[r2SCAN] CCdFKO3 (P-6): volume = 14.5 Å³ per atom [experiment: CCdFKO3 (P-6m2): volume 14.44 Å³/atom (293 K, diffraction)]
[r2SCAN] HfMoSb (I4/mmm): volume = 21.1 Å³ per atom
[r2SCAN+rVV10] C4H3ON (P-1): volume = 8.7 Å³ per atom
[PBEsol] AcPtSi3 (I4mm): volume = 18.8 Å³ per atom
[r2SCAN+rVV10] AgTmTe2 (P-421m): volume = 28.4 Å³ per atom
[r2SCAN] SrPdS (Cmcm): volume = 22.5 Å³ per atom
[r2SCAN] MoSc2Tc3 (P63/mmc): volume = 17.1 Å³ per atom
[r2SCAN] alpha-Na3O4P (P-421c): volume = 12.7 Å³ per atom